First-principles data

At the HSE06 hybrid DFT level, ZrTaWMo in Pm shows a computed band gap of 0.00 eV.

At the DFT-LDA level, 3R-MoSe2 (+0.5% uniaxial strain parallel to [1-100]) shows a minimum optical phonon frequency ω_min at the Γ point (imaginary modes negative) of 167.6 cm⁻¹.

At the PET-OMAD-S (machine-learned potential) level, AgAlS2 in P3m1 ((10-10)-plane biaxial strain: -0.5%) shows a cell volume per atom of 17.8 Å³/atom. In the lab, unstrained AgAlS2 (P3m1) shows a volume of 18.14 Å³/atom (diffraction).

At the HSE06 hybrid DFT level, Pt9Al2Ga in P-3m1 shows a DOS within ~0.4 eV of EF of 0.478 states/eV per atom, an ω_max(Γ) of the simulation cell of 235.7 cm⁻¹ and an enthalpy of mixing ΔH_mix from the Pm-3m end members Pt3Al and Pt3Ga of 0.411 meV per atom.

According to r2SCAN meta-GGA, CdGeO3 ilmenite has a static relative permittivity of 12.5.

At the r2SCAN meta-GGA level, Ti2AlC in R-3m shows a formation energy from the elements of -0.78 eV atom⁻¹.

At the DFT (PBEsol) level, CaPtAu2 in P4/mmm shows a cell volume per atom of 17.7 Å³/atom.

According to HISS, K2PbSb2 in Ibam has a me* of 0.75 mₑ.

At the r2SCAN+D3(BJ) level, LuAlBr6 in C2 (remark: doubtful) shows a me* of 0.77 mₑ.

At the r2SCAN meta-GGA level, MgCd2Hg2Se5 in Imm2 shows a computed minimum direct band gap of 0.544 eV.

At the r2SCAN meta-GGA level, KClF6 in R-3 (+2.25% uniaxial strain parallel to [11-20]) shows a lattice parameter c of 7.087 Å, a ρ of 2.749 g/cm^3, an average nearest-neighbor distance ⟨dNN⟩ of 1.927 Å, a shortest bond length from F to its first coordination sphere of 1.795 Å, a distance from fluorine to the furthest atom in its first coordination sphere of 1.797 Å and a ⟨ε⊥⟩ of -0.462 %.

At the r2SCAN meta-GGA level, MgZn4SeTe4 in Imm2 (-1.2% uniaxial strain parallel to [001]) shows a distance from zinc to the furthest atom in its first coordination sphere of 2.644 Å and a ⟨ε⊥⟩ of 0.440 %.

According to r2SCAN meta-GGA, Al4N2PAs in P3m1 (in the Ga4N2PAs lattice) has an average nearest-neighbor distance ⟨dNN⟩ of 2.081 Å and a first-shell ⟨d⟩ at the Al site of 2.153 Å.

At the HSE06 hybrid DFT level, ScZrRuCo in F-43m (remark: doubtful: a missing or small moment may come from starting with too little spin, or none) shows a c44 of 82.44 GPa.

At the DFT (PBEsol) level, Ag2GeSiSe4 in Fmm2 shows a computed band gap of 0.42 eV.

At the DFT (PBEsol) level, NaLiCd3O4 in Cm shows an elastic Debye temperature θD of 249.5 K.

According to GW (G0W0@r2SCAN), Ga2O3 in Pbcn (+2% uniaxial strain along [001], other dimensions held) has a computed minimum direct band gap of 4.544 eV. Measurements on unstrained Ga2O3 (β, C2/m) find a smallest direct gap of 4.9 eV (ARPES).

According to DFT (PBEsol), CuAgB2Se4 in P-1 has a B0 of 34 GPa.

At the rSCAN level, Nb5In3 in Cmmm shows a DOS within ~0.2 eV of EF of 0.596 states/eV per atom.

According to r2SCAN+SOC, LaPtSb in P6_3/mmc has a computed band gap of 0.00 eV.

According to r2SCAN+rVV10, h-BN in P6_3/mmc (+1.2% shear deformation between [11-20] and [0001]) has an average nearest-neighbor distance ⟨dNN⟩ of 1.444 Å, a shortest bond length from B to its first coordination sphere of 1.444 Å and a distance from boron to the furthest atom in its first coordination sphere of 1.444 Å.

According to DFT (PBEsol), ordered Mg0.25Zn0.75O in Cmmm (-1.6% uniaxial strain parallel to [100]) has a computed minimum direct band gap of 1.321 eV. Experiment gives Mg0.25Zn0.75O (alloy, wurtzite, P63mc) a band gap of 3.8 eV (film, 300 K, optical absorption).

According to r2SCAN meta-GGA, BeHgSn2As4 in I-4 has a cell volume per atom of 25.2 Å³/atom.

According to r2SCAN meta-GGA, TaRuNiCu in Pmmm ((001)-plane biaxial strain: -0.8%) has a minimum optical phonon frequency ω_min at the Γ point (imaginary modes negative) of 142.1 cm⁻¹.

According to r2SCAN meta-GGA, WZnAl2 in I-4m2 ((001)-plane biaxial strain: -2%) has a minimum optical phonon frequency ω_min at the Γ point (imaginary modes negative) of 134.9 cm⁻¹.

At the r2SCAN meta-GGA level, SrHg2Si2 in I4/mmm (remark: without LO-TO splitting) shows a highest optical phonon frequency at Γ of 214 cm⁻¹.

At the r2SCAN meta-GGA level, CaHg2Zn2S5 in R3m shows a ρ of 5.039 g/cm^3, an average nearest-neighbor distance ⟨dNN⟩ of 2.438 Å, an a of 4.051 Å, a lattice parameter c of 50.94 Å and an average Ca-site bond length (4 nearest neighbors) of 2.645 Å.

At the HSE06 hybrid DFT level, Zr3NiAgCuAl3 in P-6 (remark: doubtful: it includes the strain energy of another functional's geometry) shows a formation energy from the elements of -0.49 eV atom⁻¹.

According to optB88-vdW, BaPtPb3 in I4mm (remark: without LO-TO splitting) has a highest optical phonon frequency at Γ of 126 cm⁻¹.

At the r2SCAN meta-GGA level, stannite-type Cu2ZnGeSe4 (ε_biax = +2% in the (001) plane, all other strains zero) shows an average nearest-neighbor distance ⟨dNN⟩ of 2.437 Å, a shortest bond length from Zn to its first coordination sphere of 2.516 Å and a distance from zinc to the furthest atom in its first coordination sphere of 2.516 Å.

According to PET-MAD-S 1.6 (machine-learned potential), GaAl6BN8 in F-43m has a cell volume per atom of 10.0 Å³/atom.

According to r2SCAN meta-GGA, Cs2Li2ThO4 in C2/m has a minimum optical phonon frequency ω_min at the Γ point (imaginary modes negative) of 41.61 cm⁻¹, an average electronic part of the relative permittivity of 3.539 and a polarization-averaged long-wavelength refractive index of 1.881.